compound & symmetry & functional & cell volume per atom [Å³/atom] & experiment \\
\hline
Y4Au3Zn & P4/mmm & GGA-PBEsol & 22.2 & - \\
CuZn2P2O8 & P-1 & HSE & 11.3 & - \\
Ba4PdAu3 & Pmm2 & GGA-PBEsol & 31.2 & - \\
Cu2Al4AsPSe4 & C222 & PET-OMat-S (machine-learned potential) & 22.1 & - \\
YWO4 & C2/c & GGA-PBEsol & 11.9 & - \\
halite (sodium chloride) & - & PET-OMat-S (machine-learned potential) & 23.1 & volume 22.19 Å³/atom (diffraction) \\
Ga2SeSTe & Cc & DFT-LDA & 25.9 & - \\
PtCu2Al & I-4m2 & SevenNet-l3i5 (machine-learned potential) & 13.4 & - \\
V8Sn & I4/mmm & r²SCAN & 14.2 & - \\
FrK2CrO4 & I-42m & r²SCAN & 20.2 & - \\
RbK2I3 & P-3m1 & r²SCAN & 46.6 & - \\
BaIn2Ga & Amm2 & GGA-PBEsol & 27.4 & - \\